First-principles data

r2SCAN+rVV10 gives a (2 0 -1)-oriented surface of LiAlV2S6 [C2] (remark: perhaps lowered by a distortion) an E_surf of 0.3 J m-2.

r²SCAN predicts that ScTiMn2Ge2 [P-62m] has a ΔEf of -0.6 eV per atom.

r2SCAN+U predicts that Fe2O(SO4)2·6H2O [P-1] has a magnetic moment per atom of 0.0 Bohr magnetons per atom.

r²SCAN gives ZrFe5Ge [Pmn2_1] a magnetic moment per atom of 1.7 Bohr magnetons per atom.

r²SCAN gives ScRu3Au [P-3m1] a V/N of 16 Å3/atom.

As measured, AlSb (F-43m) has a volume of 28.86 Å³/atom (diffraction). r²SCAN predicts that AlSb [F-43m] has a V/N of 29 Å3/atom.

r2SCAN+rVV10 predicts that HfW2O6 [P2_1/c] has a calculated density of 10.39 g/cm^3, an energy above the convex hull of competing phases of 26 meV/atom, a cohesive energy of 7.20 eV per atom and a DOS at the Fermi level of 0.09 per eV per atom.

r2SCAN+rVV10 gives InGaS [P2_1/c] a calculated density of 5.12 g/cm^3, an energy above the convex hull of competing phases of 13 meV/atom, a cohesive energy of 3.42 eV per atom and a DOS at the Fermi level of 0.12 per eV per atom.

r2SCAN+rVV10 predicts that Ag2ZnIn [Cmcm] has a calculated density of 9.42 g/cm^3, an energy above the convex hull of competing phases of 30 meV/atom, a cohesive energy of 2.69 eV per atom and a DOS at the Fermi level of 0.23 per eV per atom.

r2SCAN+rVV10 gives NiSi2S5 [C2/m] a ΔEf of -0.6 eV per atom.

r²SCAN gives AuGeNbO5 [Pbca] a calculated density of 8.02 g/cm^3, an energy above the convex hull of competing phases of 87 meV/atom and a cohesive energy of 5.37 eV per atom.

In experiments on ZrO2 (monoclinic, P21/c), the highest zone-centre phonon is 757 cm⁻¹ (highest Raman-active mode, Raman spectroscopy). r2SCAN, harmonic predicts that orthorhombic-II zirconium(IV) oxide has a min. optical phonon freq. at Γ (DFT-r2SCAN, neg. if imag.) of 112 1/cm, an ω_max(Γ) (r2SCAN, no LO-TO splitting) of 691 1/cm, a min. cell-doubling phonon freq. (r2SCAN, imaginary as negative) of 74 1/cm, a largest imaginary phonon frequency (r2SCAN, given as negative, 0 if none) of 0 1/cm, a phonon cutoff frequency from r2SCAN of 714 1/cm and a mean phonon wavenumber at the r²SCAN level of 384 1/cm.

r²SCAN predicts that ScHf2N [P2_1/m] has a magnetic moment per atom of 0.0 Bohr magnetons per atom.

r2SCAN+rVV10 predicts that CoNb4SiTe4 [Ibam] has a calculated density of 6.90 g/cm^3, an energy above the convex hull of competing phases of 69 meV/atom, a cohesive energy of 5.26 eV per atom and a DOS at the Fermi level of 0.19 per eV per atom.

r²SCAN gives BaGe2O4 [P3] a calculated min. direct gap of 3.29 eV.

HSE06+D3 predicts that SnNbF6 [C2/m] has a maximum local magnetic moment of 0.53 μB, a Js of 0.00 T and a magnetic energy difference ΔE = E_other − EFM (lowest-energy other order) of -4 meV per magnetic atom.